Calculations on LuNbN2 (space group P63/mmc, #194) with DFT (PBEsol) yield a K_0 of 265 GPa.

With DFT (r2SCAN), we obtain for LaNbO4 (space group I41/amd, #141) a K_0 of 116 GPa. In experiments on LaNbO4 (C2/c), the bulk modulus is 111 GPa (high-pressure study to 3.3 GPa).

Calculations on WSi (space group P213, #198) with DFT (r2SCAN) yield a K_0 of 249 GPa.

Calculations on Ga3PAsSb (space group P3m1, #156) with DFT (PBEsol) yield a K_0 of 65 GPa.

Calculations on Sr3NbN3 (space group Cmcm, #63) with DFT (r2SCAN) yield a K_0 of 73 GPa.

Calculations on Ga2Sc3N5 (space group C2/m, #12) with SevenNet-l3i5 (machine-learned potential) yield a K_0 of 208 GPa.

Calculations on CaTiSeO6 (space group P312, #149) with SevenNet-l3i5 (machine-learned potential) yield a K_0 of 103 GPa.

With MACE-MPA-0 (machine-learned potential), we obtain for LaCu2Ga2 (space group P4/nmm, #129) a K_0 of 71 GPa.

Calculations on ScIrCo2 (space group P4/mmm, #123) with DFT (PBEsol) yield a K_0 of 214 GPa.

With MACE-MPA-0 (machine-learned potential), we obtain for Hf2V3Fe (space group R-3m, #166) a K_0 of 163 GPa.

Calculations on TaRuCu4 (space group F-43m, #216) with SevenNet-0 (machine-learned potential) yield a K_0 of 175 GPa.

With r2SCAN+rVV10, we obtain for 1T-TaS2 (space group P-3m1) a K_0 of 50 GPa.

With DFT (r2SCAN), we obtain for zinc-blende CdS (space group F-43m) a K_0 of 61 GPa. Measurements on CdS (P63mc) find a bulk modulus of 62 GPa.

Calculations on Hg2Be2SeTe3 (space group P3m1, #156) with PET-OMat-S (machine-learned potential) yield a K_0 of 43 GPa.

With DFT (r2SCAN), we obtain for Ti3Mo5 (space group Im-3m, #229) (constrained to the V3Mo5 lattice) a K_0 of 257 GPa.

With DFT (PBEsol), we obtain for Nb2WTiO8 (space group Cmmm, #65) a K_0 of 256 GPa.

With SevenNet-0 (machine-learned potential), we obtain for La2PbTiO6 (space group R3, #146) a K_0 of 87 GPa.

Calculations on Pt4NiCu5 (space group P4/mmm, #123) with EAM (force field) (remark: doubtful: it relaxed to a cell whose proportions differ from the given one's by over 8%) yield a K_0 of 176 GPa.

Calculations on W2MoCrN4 (space group P-62m, #189) with PET-OMat-S (machine-learned potential) yield a K_0 of 353 GPa.

Calculations on CoInSn (space group F-43m) with DFT (r2SCAN) yield a K_0 of 105 GPa.

Calculations on Hg6TeS5 (space group P31m, #157) with DFT (r2SCAN) yield a K_0 of 54 GPa.

Calculations on Zn2Si2P3Sb (space group C2, #5) with SevenNet-0 (machine-learned potential) yield a K_0 of 68 GPa.

With PET-OMat-S (machine-learned potential), we obtain for V2MnRu3 (space group P4/mmm) (remark: not the ground state) a K_0 of 196 GPa.

With MACE-MPA-0 (machine-learned potential), we obtain for SrPbSSe (space group R3m, #160) a K_0 of 43 GPa.